First-principles data

## Cd(OH)Cl [P63mc]
r²SCAN+D4 results
calculated VBM–CBM gap: 3.1 eV

## LiPd2Sb [#225]
r²SCAN+rVV10, from the optical spectrum results
free-carrier plasma frequency ωp: 7.03 eV

## Sr2RhO4 [I41/acd], (001) surface
DFT (r2SCAN) results
WF: 2.9 eV

## Sr4As2O [I4/mmm]
DFT (PBEsol) results
remark: without LO-TO splitting
ω_max(Γ): 353 cm-1

## ullmannite-type BiIrSe
an optimally tuned hybrid (PBE-based, with a spin-orbit correction) results
min. direct gap minus Eg (optimally tuned hybrid DFT): 0.40 eV

## Cu7Ge3 [C2/m], (510) surface
DFT (r2SCAN) results
E_surf: 0.8 J/m^2

## Al2Ge2O7 [#15]
r²SCAN0 results
calculated smallest direct gap: 7.04 eV
density: 4.17 g cm⁻³
decomposition energy ΔEd (compound minus competing phases): 29 meV per atom

## Ge8Se7S [P-1]
r²SCAN+D4 results
lattice thermal conductivity κa at 300 K from r2SCAN BTE calculations: 6.00 W/(m K)
lattice contribution to the thermal conductivity along b at 300 K (Boltzmann transport, r2SCAN meta-GGA): 5.97 W/(m K)
lattice contribution to the c-axis thermal conductivity at 300 K from Boltzmann transport theory at the r2SCAN level: 2.07 W/(m K)
four-phonon contribution to the total scattering rate of heat-carrying phonons at 300 K (BTE, r2SCAN): 9.0 %
cutoff MFP giving half of the total lattice thermal conductivity at 300 K by the BTE with the r2SCAN meta-GGA: 38.1 nm
isotropic average of the lattice thermal conductivity tensor at 300 K without isotopic disorder (phonon Boltzmann equation, r2SCAN meta-GGA): 4.05 W/(m K)

## CaSnO3 (calcium stannate) [#62]
hybrid DFT (HSE06) results
calculated smallest direct gap: 4.33 eV
bandgap calculated with spin–orbit coupling (SOC): 4.23 eV
density: 5.57 g cm⁻³
decomposition energy ΔEd (compound minus competing phases): -9 meV per atom
observed: band gap 4.6 eV (powder, diffuse reflectance), density 5.572 g/cm³ (perovskite type, X-ray cell volume)

## Zr5In4Al [#83]
DFT (r2SCAN) results
incompressibility: 102 GPa

## Sr2CuSb2O8 [#12]
Boltzmann equation in r²SCAN+U results
remark: without scattering by spins
lattice thermal conductivity anisotropy κ_max/κ_min at 300 K (r2SCAN+U, BTE): 1.72
lattice thermal conductivity along the least conductive direction at 300 K (BTE, r2SCAN+U): 5.91 W/(m K)
r2SCAN+U direction-averaged lattice thermal conductivity κL at 300 K: 8.26 W/(m K)

## In4Sb2S9 [P-3c1]
DFT (r2SCAN) results
average volume per atom: 23 Å³/atom

## BaSi6N8 [#44]
DFT (r2SCAN) results
high-frequency dielectric constant: 4.43
minimum optical vibrational frequency: 94 cm-1
ω_max(Γ) with LO–TO splitting: 1191 cm-1
Pekar factor 1/ε∞ − 1/ε_0: 0.1322

## Ba2Ni2I [R-3m]
r²SCAN, with independent particles results
imaginary refractive index k of the film at 248 nm: 0.91
n (film, λ = 248 nm): 1.88

## cristobalite-like germanium diselenide [#122], wavelength: 980, thickness: 1500, diameter: 30, bias: 3, gap: HSE06, bands: hse06
a photodiode's simulation (drift-diffusion, with HSE06's gap and carriers and r²SCAN+rVV10's spectrum) results
remark: for evenly absorbed light, since the calculation absorbs none
bandwidth (BW) as a photodiode: 3.74 GHz
saturation photocurrent density: 826.2 A/cm²

## Zn2Ni3SbO8 [R-3m]
DFT (r2SCAN) results
shear elastic modulus: 69 GPa
tensile modulus: 184 GPa

## SmNi4As2 [#136]
phonons alone in r²SCAN, at 300 K results
electronic mean free path ℓ at T = 300 K from r²SCAN, with any spin–orbit coupling correction included: 3.9 nm
r2SCAN electron-phonon resistivity at 300 K, SOC-corrected where applicable: 45.06 μΩ-cm

## γ''-iron mononitride
DFT (PBEsol) results
magnetic moment per atom: 0.0 μ_B/atom

## SrYSi4N7 [#186]
hybrid DFT (HSE06) results
calculated VBM–CBM gap: 4.2 eV

## C6Te2F12 [P21/c], (011) surface
DFT (r2SCAN) results
VBM depth below vacuum: 6.4 eV

## TiRhAl5 [#123]
DFT (r2SCAN) results
ΔHf: -0.6 eV/atom

## Li4CoMn3(PO4)4 [#6]
HSE06, on the structure from r²SCAN+U results
high-frequency dielectric constant: 2.83

## La3RhO6 [#148]
DFT (r2SCAN) results
lattice thermal conductivity κa at 300 K from r2SCAN BTE calculations: 6.18 W/(m K)
lattice contribution to the thermal conductivity along b at 300 K (Boltzmann transport, r2SCAN meta-GGA): 6.18 W/(m K)
lattice contribution to the c-axis thermal conductivity at 300 K from Boltzmann transport theory at the r2SCAN level: 4.22 W/(m K)
cutoff MFP giving half of the total lattice thermal conductivity at 300 K by the BTE with the r2SCAN meta-GGA: 73.8 nm
isotropic average of the lattice thermal conductivity tensor at 300 K without isotopic disorder (phonon Boltzmann equation, r2SCAN meta-GGA): 5.53 W/(m K)
four-phonon contribution to the total scattering rate of heat-carrying phonons at 300 K (BTE, r2SCAN): 4.5 %

## Ruddlesden-Popper barium orthostannate
r²SCAN0, of the electrons alone, at long wavelengths results
birefringence δ: 0.021
refr. index: 1.905

## InO(OH) (indium oxyhydroxide) [#31]
DFT (r2SCAN) results
calculated VBM–CBM gap: 2.5 eV
observed: optical gap 3.7 eV (at an unstated temperature, by diffuse reflectance, on a powder)

## HfAs [#225]
DFT (r2SCAN) results
shear elastic modulus: 68 GPa
tensile modulus: 176 GPa

## HfTaNi6 [#187]
DFT (r2SCAN) results
shear elastic modulus: 94 GPa
tensile modulus: 246 GPa

## Y5Ge2Bi2 [#64]
r²SCAN+rVV10 results
density: 6.88 g cm⁻³
decomposition energy ΔEd (compound minus competing phases): 5 meV per atom
E_coh: 4.93 eV/atom
electronic DOS g(EF): 0.67 per eV per atom

## Pt4BeZn3 [#123]
DFT (r2SCAN) results
density: 15.20 g cm⁻³
decomposition energy ΔEd (compound minus competing phases): 3 meV per atom
E_coh: 4.53 eV/atom
electronic DOS g(EF): 0.20 per eV per atom

## Cu2MgSiSe2S2 (010) [#31]
r²SCAN+rVV10 results
VBM depth below vacuum: 5.1 eV

## PbHf(BO3)2 [#148]
DFT (r2SCAN) results
magnetic moment per atom: 0.0 μ_B/atom

## Mn2Al [#139]
r²SCAN+rVV10 results
redness minus yellowness (a* − b*): -5.2